Calculated properties

* cubic Cu3TaPdTe4 (P-43m, No. 215), temperature: 300, bands: hse06, carriers: electrons, doping: 19: derived from HSE06 and from r2SCAN's bands fitted to HSE06's (with spin-orbit coupling) calculated band gap with spin-orbit coupling 1.45 eV
* Ba2LuSbO6 (Fm-3m), gap: HSE06, wavelength: 266, thickness: 500: HSE06, changed by as much as spin-orbit coupling changes PBE's calculated band gap with spin-orbit coupling 5.41 eV
* tetragonal AgAlTe2 (silver aluminum telluride) (P-4m2, No. 115), temperature: 300, carriers: holes, doping: 19: derived from HSE06 and from r2SCAN's bands with HSE06's correction to the gap (with spin-orbit coupling) calculated band gap with spin-orbit coupling 1.29 eV; vs lab value: AgAlTe2 (I-42d): band gap = 2.27 eV (300 K, room-temperature measurement quoted from Tell et al.)
* rhombohedral CaMgSn2O6 (R3, No. 146), temperature: 300, carriers: electrons, doping: 19: r2SCAN's bands with HSE06's correction to the gap (with spin-orbit coupling) calculated band gap with spin-orbit coupling 4.46 eV
* trigonal MgIBr (P3m1, No. 156), temperature: 300, carriers: holes, doping: 19: derived from HSE06 and from r2SCAN's bands with HSE06's correction to the gap (with spin-orbit coupling) calculated band gap with spin-orbit coupling 3.89 eV
* trigonal AgTmTe2 (P-3m1, No. 164): r2SCAN's bands with HSE06's correction to the gap (with spin-orbit coupling) (remark: 4f levels left out) calculated band gap with spin-orbit coupling 0.91 eV
* orthorhombic Na2ZnS2 (Ibam, No. 72), temperature: 300, bands: hse06, carriers: holes, doping: 19: derived from HSE06 and from r2SCAN's bands fitted to HSE06's (with spin-orbit coupling) calculated band gap with spin-orbit coupling 3.47 eV
* NaAsTe2 (P21), gap: HSE06, wavelength: 1550, thickness: 500: HSE06 (with r2SCAN's spin-orbit coupling added) calculated band gap with spin-orbit coupling 1.28 eV, calculated excess of the least direct gap over the band gap with spin-orbit coupling 0.17 eV